First-principles data

| crystal | space group | case | observed | method | remark | ΔHf [eV atom⁻¹] |
|---|---|---|---|---|---|---|
| Ta2ZrNbSi3Ge | Pm | 2 + 2 superlattice | - | GGA-PBEsol | - | -0.39 |
| rocksalt ZrN | No. 225 | - | formation enthalpy -87 kcal/mol (298 K) | GGA-PBE | doubtful | -1.76 |
| IrCo2Pt | C2/m | - | - | SevenNet-0 (machine-learned potential) | - | 0.01 |
| MoS2 | - | 2D sheet | - | PBE+D3(BJ) | - | -0.93 |
| Ga3In3P2As2Sb2 | No. 31 | superlattice with 2/2 periodicity | - | PET-MAD-S 1.6+D3(BJ) (machine-learned potential) | - | -0.30 |
| Re2NbTa | No. 12 | - | - | GGA-PBEsol | - | -0.17 |
| AsSI | No. 62 | - | - | r2SCAN+D3(BJ) | - | -0.33 |
| ZrTiSi2 | P21/m | 2 + 2 superlattice | - | PET-OMat-S (machine-learned potential) | - | -0.82 |
| FeCrC2 | No. 187 | - | - | DFT-LDA | doubtful: it includes the strain energy of another functional's geometry | 0.27 |
| hexagonal Na3P | P63/mmc | - | formation enthalpy -32 kcal/mol (Na3As type) | GGA-PBEsol | - | -0.33 |
| BiPdCoAs | No. 25 | - | - | WC | doubtful: it includes the strain energy of another functional's geometry | -0.09 |
| Ta2SnSiC4 | P3m1 | 3 + 3 superlattice | - | GGA-PBEsol | - | 0.36 |
| ZnCdSSe | No. 160 | - | - | AM05 | - | -0.59 |
| In2AlBN4 | P3m1 | 2 + 2 superlattice | - | r²SCAN | doubtful: it includes the strain energy of another functional's geometry | -0.28 |
| Zr3Hf3O2 | No. 150 | superlattice with 1/1 periodicity | - | revTPSS | doubtful: it includes the strain energy of another functional's geometry | -1.44 |
| Ga2InScO6 | No. 146 | superlattice with 1/1 periodicity | - | SevenNet-l3i5 (machine-learned potential) | - | -2.15 |
| antiperovskite AlTi3C | - | - | - | GGA-PBE | doubtful: it includes the strain energy of another functional's geometry | -0.62 |
| NiCoFe | No. 156 | - | - | GGA-PBE | doubtful: it includes the strain energy of another functional's geometry | 0.04 |
| Li2SrTaNbO7 | I4mm | 1 + 1 superlattice | - | GGA-PBEsol | - | -2.84 |
| FeCoB2 | Pmn21 | - | - | GGA-PBE | - | -0.37 |
| W2Mo2S4Se3Te | No. 6 | superlattice with 2/2 periodicity | - | PET-OMAD-S+D3(BJ) (machine-learned potential) | - | -0.77 |
| AlGaSbAs | No. 7 | superlattice with 2/2 periodicity | - | PET-OMAD-S (machine-learned potential) | - | -0.23 |
| Nb6InMg | No. 115 | superlattice with 2/2 periodicity | - | PET-MAD-S 1.6 (machine-learned potential) | - | 0.10 |
| Zr2Hf2CN3 | No. 8 | superlattice with 4/4 periodicity | - | PET-OMat-S (machine-learned potential) | - | -1.64 |
| PdCuNi2Co2 | No. 156 | superlattice with 1/1 periodicity | - | GGA-PBE | - | 0.08 |
| Nb2VTaN4 | No. 25 | superlattice with 1/1 periodicity | - | DFT-LDA | - | -1.55 |
| ScAlB2N4 | P3m1 | 3 + 3 superlattice | - | PET-MAD-S 1.6 (machine-learned potential) | - | -0.95 |
| Co2Hf | No. 227 | - | formation enthalpy -118.2 kJ/mol (298 K, direct synthesis calorimetry) | PET-OMat-S (machine-learned potential) | - | -0.38 |
| GaAlAs2 | Cm | - | - | WC | doubtful: it includes the strain energy of another functional's geometry | -0.38 |
| PtFe2B3 | No. 63 | - | - | MACE-MPA-0 (machine-learned potential) | not the ground state; doubtful: it relaxed to a cell whose proportions differ from the given one's by over 8% | -0.12 |
| SnSi2 | No. 141 | - | - | PET-OMat-S (machine-learned potential) | - | 0.15 |
| Ge2SSe | No. 8 | - | - | PET-MAD-S 1.6 (machine-learned potential) | doubtful: it relaxed to a cell whose proportions differ from the given one's by over 8% | -0.18 |